Calculated properties

| Formula | Space group | Functional | Volume [Å3/atom] | measured |
|---|---|---|---|---|
| AlLiHO | P3̄m1 | r2SCAN+rVV10 | 8.7 | - |
| Y₂LiO₂N | R3m | r2SCAN+rVV10 | 13.6 | - |
| TaBaO₃ | Pm3̄m | PBEsol | 13.5 | - |
| MgPo | P6₃mc | r2SCAN | 36.9 | - |
| MoPNSe3 | Pmc21 | r2SCAN+rVV10 | 22.4 | - |
| rock-salt AgBr | Fm3̄m | r2SCAN | 24.2 | volume 24.07 Å³/atom (diffraction) |
| SrW2O7 | P-1 | r2SCAN | 14.5 | - |
| RuScN | Ibam | r2SCAN | 12.2 | - |
| AlCuFeGe | F4̄3m | PBEsol | 12.3 | - |
| Ta₄Ge | I4/mmm | r2SCAN | 17.7 | - |
| FeAl2Si2 | C2/m | r2SCAN | 13.9 | - |
| Cr₈Cd₃GeS₁₆ | P4̄m2 | r2SCAN | 19.5 | - |
| TeO3 | R-3c | r2SCAN+rVV10 | 11.3 | volume 11.35 Å³/atom (diffraction) |
| MoMgO | P4/nmm | r2SCAN | 11.6 | - |
| MoY₂N₄ | Fd3̄m | r2SCAN | 14.1 | - |
| GaFeGe₂ | P3̄m1 | r2SCAN | 18.6 | - |
| Ba2V2Se5 | P-1 | r2SCAN | 27.4 | - |
| GeIr₂O₅ | Pmc2₁ | r2SCAN | 11.6 | - |
| TeO2 | Pnma | r2SCAN+D4 | 14.4 | TeO2 (P41212): volume 14.66 Å³/atom (diffraction) |
| In₂Tl₂Se₃ | P2₁/c | HSE06+D3 | 28.6 | - |
| LaTaCuSi | Cmcm | r2SCAN | 20.4 | - |
| CuAuGeSe3 | P21/c | r2SCAN+rVV10 | 22.9 | - |
| BeZn₄O₅ | R3̄m | r2SCAN | 10.1 | - |
| Co₂As₂O₇ | P3 | r2SCAN+U | 14.0 | Co2As2O7 (P-1): volume 11.81 Å³/atom (295 K, diffraction) |